Simulation summary

- hexagonal Ti4ZnPbC2 (space group P-6m2), -2% uniaxial strain along [11-20]: MACE-MPA-0 (machine-learned potential) volume 15 Å³/atom
- hexagonal carborundum (space group P63/mmc): PET-OMAD-S (machine-learned potential) energy relative to the P3m1 structure 518.2 meV/atom
- CSi7 (space group Pm): GGA-PBE volume 18 Å³/atom
- tetragonal Sr2FeVO6 (space group P4/mmm): GGA-PBE magnetic moment 0.3 μB/atom
- monoclinic AgHgSbS3 (space group Cc): mBJ hole mass (harmonic mean over directions) 0.903 m_e
- t-elemental selenium, -1% biaxial strain in the (11-20) plane: PBE+D3(BJ) (remark: doubtful) mean electronic relative permittivity 21.74 [observed: unstrained Se (P3121): electronic permittivity = 6.6 (in the basal plane, crystalline, infrared)]
- rhombohedral Ag3CuCl2Br2 (space group R-3m): LDA elastic constant C33 91.80 GPa, elastic constant C44 22.20 GPa
- orthorhombic copper sulphate (space group Pmn21): GGA-PBEsol magnetic moment 0.1 μB/atom
- InAlS3 (space group P63/mmc): GW (G₀W₀@PBE) computed band gap 2.2 eV
- InAlSb2 (space group P-4m2), -1.5% biaxial strain in the (001) plane: GGA-PBEsol (remark: without LO-TO splitting) highest zone-center phonon 317 cm-1
- SnPbSi2O8 (space group Pmmm): PBE0@PBE computed band gap 2.5 eV
- α-stannous oxide (space group P4/nmm), started as Cmce: optB86b-vdW (remark: doubtful) volume 18 Å³/atom [observed: volume = 18.13 Å³/atom (296 K, diffraction)]